Crystal  Space group  Functional  Remark  Energy of formation [eV per atom]  experiment
Sn₃PbGe₄Si₄  P1  WC  doubtful: it includes the strain energy of another functional's geometry  0.1  -
Ti₃NbRu₄  Pmmm  r2SCAN+SOC  -  -0.7  -
HgSnBiSb  I212121  r2SCAN+SOC  -  0.0  -
Zr₃MoW₂Si₃  Amm2  DFT-r2SCAN  -  -0.6  -
Ba₂La₂Cu₂S₄TeSe  Amm2  DFT-HSE06  -  -1.8  -
MgYIr2Ge2  P-3m1  DFT-PBEsol  -  -0.7  -
Zr₂Ga  I4/mmm  DFT-r2SCAN  -  -0.4  Zr2Ga (I4/mcm): formation enthalpy -160 kJ/mol (give or take 0.022, by direct synthesis calorimetry)
W₂Ru₅Ir  Amm2  DFT-HSE06  doubtful: it includes the strain energy of another functional's geometry  -0.2  -
Rb₂TeCl₂Br₄  I4/m  DFT-r2SCAN  -  -1.4  -
BeZn₃Se₄  R3m  DFT-HSE06  -  -0.9  -
La₂Cu₂Al₅Ga  Amm2  optB88-vdW  doubtful: it includes the strain energy of another functional's geometry  -0.5  -
Ti3WNi2  P4/mmm  DFT-PBEsol  -  -0.3  -